Computed values

Compound, Space group, Method, Remark, Highest zone-center phonon frequency [cm-1], lab value
rhombohedral LiNO3, R-3c, PBEsol, without LO-TO splitting, 1409, "highest zone-centre phonon 1385 cm⁻¹ (single crystal, polarized Raman spectroscopy)"
monoclinic Pt3IrSi4, Pm, PET-MAD-S 1.6 (machine-learned potential), without LO-TO splitting, 405, -
trigonal HgCdSTe, P3m1, PBEsol, without LO-TO splitting, 256, -
trigonal Zn2CdCuO4, P3m1, PET-OMat-S (machine-learned potential), without LO-TO splitting, 532, -